DFT results

CdMgTe$_{3}$Zn (space group #44) / DFT-LDA / a-axis lattice constant 4.414 Å / b-axis lattice constant 4.403 Å / c-axis lattice parameter 18.91 Å / D$_{calc}$ 5.286 g cm⁻³ / avg. NN distance r$_{NN}$ 2.686 Å / average bond length from Zn to its 4 closest atoms 2.626 Å
Bi$_{2}$MnTe$_{4}$, Al$_\text{Mn}$ in a sheet, on 1 of 4 sublattice sites / GGA-PBE / a-axis lattice constant 4.331 Å / geometric thickness (center to center of the outermost atoms) 10.88 Å / average distance from the dopant site to its 6 nearest neighbors 2.922 Å / areal strain based on area per atom -0.067 %
A15 niobium-germanium (space group #223), Sb$_\text{Ge}$, with 12.5% antimony / GGA-PBEsol / a-axis lattice constant 5.121 Å / average distance from the dopant site to its 12 nearest neighbors 2.916 Å / relative change in mean atomic volume 1.056 %
Al$_{2}$LiNaO$_{4}$ (space group #12) / GGA-PBEsol / a-axis lattice constant 10.23 Å / b-axis lattice constant 2.844 Å / c-axis lattice parameter 4.937 Å
Ge$_{3}$Si$_{3}$Sn$_{2}$ (space group #6) / r2SCAN meta-GGA / a-axis lattice constant 6.785 Å / b-axis lattice constant 4.088 Å / c-axis lattice parameter 7.085 Å
NiP$_{4}$Si$_{3}$ (space group #121), Al$_\text{Si}$ (site 1 of 2), on 1 of 12 sublattice sites / DFT-LDA / a-axis lattice constant 5.149 Å / c-axis lattice parameter 10.37 Å / average distance from the dopant site to its 4 nearest neighbors 2.332 Å / relative change in mean atomic volume 0.891 %
AlBNP (space group #156) / r2SCAN meta-GGA / a-axis lattice constant 3.160 Å / c-axis lattice parameter 5.307 Å / D$_{calc}$ 2.995 g cm⁻³ / avg. NN distance r$_{NN}$ 1.772 Å / minimum nearest-neighbour distance 1.604 Å
AlInN$_{2}$ (space group #156), Cd$_\text{In}$, 1 in every 9, with +1.5% equibiaxial strain parallel to (0001) in the ordered crystal's frame / GGA-PBE / a-axis lattice constant 3.386 Å / c-axis lattice parameter 5.482 Å / average distance from the dopant site to its 4 nearest neighbors 2.218 Å / relative change in mean atomic volume 0.511 %
Mg$_{2}$SSe (space group #156) / GGA-PBE / a-axis lattice constant 4.150 Å / c-axis lattice parameter 6.678 Å
B2 MnNi / GGA-PBEsol / a-axis lattice constant 2.870 Å / D$_{calc}$ 7.982 g cm⁻³ / avg. NN distance r$_{NN}$ 2.485 Å / average bond length from Ni to its 8 closest atoms 2.485 Å; vs measured: a = 2.97 Å (β, cubic, powder, precipitate isolated from aged Fe-Ni-Mn martensite, X-ray diffraction)
ThCr2Si2-type KNi2Se2 (space group I4/mmm) / GGA-PBE / a-axis lattice constant 3.962 Å / c-axis lattice parameter 13.11 Å; vs measured: a = 3.91, c = 13.414 Å (tetragonal ThCr2Si2-type, powder, diffraction)
HZO (space group #115) / GGA-PBE / a-axis lattice constant 3.606 Å / c-axis lattice parameter 5.255 Å